First-principles data

## TiWGe4 in F222, No. 22
DFT (r2SCAN) results
e-ph coupling constant: 0.463
300 K electron mean free path: 4.486 nm

## TaNb2MoCo2 in Fmm2, No. 42
DFT (r2SCAN) results
e-ph coupling constant: 0.513
300 K electron mean free path: 2.509 nm

## Ag7Pt in Fm-3m, No. 225
DFT (r2SCAN) results
e-ph coupling constant: 0.094
300 K electron mean free path: 57.42 nm

## Ti2O in Cmcm, No. 63
DFT (PBEsol) results
e-ph coupling constant: 0.326
300 K electron mean free path: 5.792 nm

## YNi3Si2 in Cmmm, No. 65
DFT (r2SCAN) results
e-ph coupling constant: 0.352
300 K electron mean free path: 6.578 nm

## BaSrAl4 in F-43m
DFT (PBEsol) results
e-ph coupling constant: 0.510
300 K electron mean free path: 5.861 nm

## W2IrAg in Pmmm, No. 47
DFT (r2SCAN) results
e-ph coupling constant: 0.528
300 K electron mean free path: 7.231 nm

## TaW in Cmme, No. 67
DFT (PBEsol) results
e-ph coupling constant: 0.380
300 K electron mean free path: 10.41 nm

## Si7C in Amm2, No. 38, (010) biaxial strain, ε = -3%
DFT (PBEsol) results
e-ph coupling constant: 0.286
300 K electron mean free path: 9.453 nm

## TaNb3 in P2/m
DFT (r2SCAN) results
e-ph coupling constant: 1.366
300 K electron mean free path: 2.318 nm

## MgZrCuAg in F-43m, No. 216, with the lattice vectors of MgZrAuAg
DFT (r2SCAN) results
e-ph coupling constant: 0.333
300 K electron mean free path: 7.192 nm

## WTi3N4 in Cmm2
DFT (r2SCAN) results
remark: doubtful
e-ph coupling constant: 0.316
300 K electron mean free path: 4.949 nm

## CuSn2 in Fm-3m, No. 225
DFT (r2SCAN) results
e-ph coupling constant: 0.481
300 K electron mean free path: 11.62 nm

## Hf3ZrC2N2 in Pmm2, No. 25
DFT (r2SCAN) results
e-ph coupling constant: 0.369
300 K electron mean free path: 11.48 nm

## TiWB2 in Amm2
DFT (r2SCAN) results
e-ph coupling constant: 0.192
300 K electron mean free path: 18.01 nm

## RhCuAl2 in Fm-3m, No. 225
DFT (r2SCAN) results
e-ph coupling constant: 0.503
300 K electron mean free path: 9.890 nm

## Ti4O in Pm-3m, No. 221
DFT (r2SCAN) results
e-ph coupling constant: 0.386
300 K electron mean free path: 4.198 nm

## V2AlC MAX phase, (10-10) biaxial strain, ε = -1%
DFT (r2SCAN) results
e-ph coupling constant: 0.333
300 K electron mean free path: 7.301 nm

## HfTa2W3 in Amm2, No. 38, with the lattice vectors of TiTa2W3
DFT (PBEsol) results
e-ph coupling constant: 0.541
300 K electron mean free path: 7.036 nm

## rock-salt TaC in Fm-3m, +1.5% shear strain between [001] and [110]
DFT (PBEsol) results
e-ph coupling constant: 0.767
300 K electron mean free path: 4.715 nm
lab value: unstrained TaC (rock salt, Fm-3m): electron–phonon coupling constant = 0.65 (powder, by McMillan's formula, specific heat and Tc with McMillan formula)

## V5Mo3 in Cmmm
DFT (r2SCAN) results
e-ph coupling constant: 0.597
300 K electron mean free path: 4.636 nm

## ordered LaAl1.5Ga0.5 in Pmm2, No. 25, with the lattice vectors of La2Al3Si
DFT (r2SCAN) results
e-ph coupling constant: 0.478
300 K electron mean free path: 5.060 nm

## Y2GaGe in Amm2, No. 38
DFT (r2SCAN) results
e-ph coupling constant: 0.339
300 K electron mean free path: 5.331 nm

## Hf3NbC4 in Cmmm, No. 65
DFT (r2SCAN) results
e-ph coupling constant: 0.429
300 K electron mean free path: 9.048 nm

## TaNb2HfN4 in Pmm2, on the lattice of TaNb2VN4
DFT (r2SCAN) results
e-ph coupling constant: 0.252
300 K electron mean free path: 8.104 nm

## TaPt2 in Cmcm
DFT (r2SCAN) results
e-ph coupling constant: 0.413
300 K electron mean free path: 8.037 nm

## NbMo2Ru in Ama2, No. 40
DFT (PBEsol) results
remark: doubtful
e-ph coupling constant: 1.372
300 K electron mean free path: 1.377 nm

## IrAu3 in Pm-3m, No. 221, with the lattice vectors of IrPd3
DFT (PBEsol) results
e-ph coupling constant: 0.233
300 K electron mean free path: 12.40 nm

## HfTaNbMo3 in Cmm2, No. 35, with the lattice vectors of TiTaNbMo3
DFT (r2SCAN) results
e-ph coupling constant: 0.696
300 K electron mean free path: 6.280 nm

## NiAgIn in F-43m, No. 216
DFT (r2SCAN) results
e-ph coupling constant: 0.285
300 K electron mean free path: 15.30 nm

## YNi4Si in Cmmm, No. 65, with the lattice vectors of YNi4Al
DFT (r2SCAN) results
e-ph coupling constant: 0.298
300 K electron mean free path: 7.401 nm

## IrRh3 in Cmmm, No. 65
DFT (r2SCAN) results
e-ph coupling constant: 0.433
300 K electron mean free path: 6.751 nm